DFT results

Calculations on the tetragonal Ag3RuSc4 (110) surface (P4/mmm) (d_slab = 4.6 Å) with r2SCAN yield a density of states within about 0.2 eV of the Fermi level of 0.859 states/eV per atom.
With MS0, we obtain for the monoclinic Al6Ag5 (001) surface (C2/m) (d_slab = 13.3 Å) a work function of 4.43 eV.
Calculations on a Bi_{Po} center in cubic YPo (Fm-3m) (6.25% Bi substitution) with vdW-DF2 yield a density of states within about 0.4 eV of the Fermi level of 0.705 states/eV per atom.
Calculations on a Mn_{V} center (site 4 of 4) in trigonal Mo3V8Hf (P3m1) (on 1 of 24 sublattice sites) with r2SCAN yield a density of states within about 0.4 eV of the Fermi level of 0.742 states/eV per atom.
With WC, we obtain for tetragonal InZnCo4Mn2 (P4/mmm) a density of states within about 0.4 eV of the Fermi level of 1.085 states/eV per atom, a spin polarisation near the Fermi level of 30.96 % and a largest spin moment on one atom of 2.792 μB.
With r2SCAN, we obtain for Sb substituting for Si in Pt3Si (Pnma) (1 in 8) a density of states within about 0.4 eV of the Fermi level of 0.317 states/eV per atom.
Calculations on a Hf_{V} center (12-fold site) in tetragonal V5Se4 (I4/m) (on 1 of 15 sublattice sites) with HSE06 (remark: doubtful: a missing or small moment may come from starting with too little spin, or none) yield a density of states within about 0.4 eV of the Fermi level of 0.413 states/eV per atom.
In the lab, W0.5Mo0.5S2 (alloy, P63/mmc) shows a band gap of 1.4 eV (photoluminescence at ambient conditions). With r²SCAN+D3(BJ), we obtain for monoclinic ordered W0.5Mo0.5S2 (Cm) a calculated widest gap near the Fermi level of 1.024 eV and a calculated gap between filled and empty levels of 1.024 eV.
With PBEsol, we obtain for the (0001) surface of Au3SnBi3 (R-3) (11.3 Å film) (remark: doubtful) a density of states within about 0.2 eV of the Fermi level of 0.508 states/eV per atom.
With r2SCAN, we obtain for a P_{N} center in rhombohedral Ti5C4N (R-3m) (on 1 of 4 sublattice sites) a substitution energy of 3.48 eV.
With PET-OMat-S (machine-learned potential), we obtain for orthorhombic Zr4Hf4Sc3 (Immm) a lowest optical phonon at the zone centre (negative if imaginary) of 26.01 cm⁻¹.
With r2SCAN, we obtain for tetragonal Ag3Au12Mn (P4/mmm) a spin polarisation near the Fermi level of -7.21 % and a largest spin moment on one atom of 4.460 μB.
With TASK, we obtain for the monoclinic Ag2BaSiSe2Te2 (100) surface (C2) (d_slab = 14.7 Å) (remark: doubtful: the cells may differ in a second way, such as a distortion that only some of them made, so their differences needn't come from the stated change) an ionization energy of 5.22 eV.
With HSE06, we obtain for B2 CdDy a calculated band gap of 0.00 eV.
With HSE06, we obtain for the monoclinic Ga2MnO4 (010) surface (C2/m) (d_slab = 4.5 Å) (remark: not the ground state) a mean distance to the nearest neighbour of 1.847 Å, a distance between the film's outermost nuclei of 3.231 Å and a shortest distance between two atoms of 1.755 Å.
Calculations on Zn substituting for Mo (site 1 of 2) in MoN (P31c) (1 in 24) with r2SCAN yield a lattice constant a of 5.748 Å, a lattice constant c of 5.617 Å, a mean distance from the doped site to its 6 nearest neighbours of 2.171 Å and a change in volume per atom of 0.019 %.
Calculations on orthorhombic AgMg2BaSi (Fmm2) with LDA yield a volume of 23.7 Å³/atom.
With HSE06, we obtain for the hexagonal Au3Mn (0001) surface (P63/mmc) (d_slab = 7.0 Å) (remark: not the ground state) a largest spin moment on one atom of 4.603 μB.
With MS0, we obtain for Zr2HfNbSi4Bi4 (I4mm) (remark: doubtful: it includes the strain energy of another functional's geometry) an energy of mixing from ZrNbSi2Bi2 and ZrHfSi2Bi2 in the P4mm structure of 1.758 meV/atom.
With LDA, we obtain for a W_{Zn} center in kesterite-type ZnCu2GeS4 (on 1 of 4 sublattice sites) a net spin moment of the cell of 0.029 μB and a largest spin moment on one atom of 0.013 μB.
With PBEsol, we obtain for a neutral Ge-on-Ni antisite (next to 4 Ge and 8 Ni) in FeNi6Ge (P4/mmm) (32-atom cell) a mean outward shift of the defect site's first shell of neighbours of 0.025 Å and a largest shift of a host atom of 0.138 Å.
With r2SCAN, we obtain for the (010) surface of Sr3Mg2Au3Sn (Amm2) (13.5 Å film) a work function of 2.79 eV.
With r2SCAN, we obtain for the hexagonal AlAgY (10-10) surface (P-62m) (d_slab = 12.4 Å) a surface energy of 1.36 J/m2.
Calculations on monoclinic PtSn2TiSe8 (P2/m) with r²SCAN+rVV10 yield a lattice constant a of 6.538 Å, a lattice constant b of 3.744 Å and a lattice constant c of 11.81 Å.
Calculations on a Se_{N} center in AlTi2N MAX phase (on 1 of 8 sublattice sites) with BEEF-vdW yield a density of states within about 0.4 eV of the Fermi level of 0.488 states/eV per atom.
Calculations on tetragonal BiAu2BaSb (P4/nmm) with HSE06 (remark: doubtful: it includes the strain energy of another functional's geometry) yield a formation energy of -0.64 eV/atom.
With HSE06, we obtain for monoclinic ordered PdTe1.5Se0.5 (P21) a calculated gap between filled and empty levels of 0.000 eV.
In experiments on SnO2 (P42/mnm), the electron affinity is 4.8 eV. Calculations on the orthorhombic SnO2 (001) surface (Pnma) (d_slab = 11.3 Å) with HISS yield an electron affinity of 6.07 eV.
With r²SCAN+rVV10, we obtain for tetragonal AlYO2S (P4mm) a formation energy of -3.14 eV/atom.
With PBEsol, we obtain for Rb2NiH4 (I4/mmm) a static dielectric constant of 6.2.
Calculations on the tetragonal ZnRh5 (101) surface (P4/mmm) (d_slab = 5.2 Å) with LDA (remark: doubtful: it includes the strain energy of another functional's geometry) yield a surface energy of 2.83 J/m2.
Calculations on the monoclinic Hf6C5O (010) surface (C2/m) (d_slab = 9.8 Å) with r²SCAN+D3(BJ)-ATM yield a calculated band gap of 0.00 eV.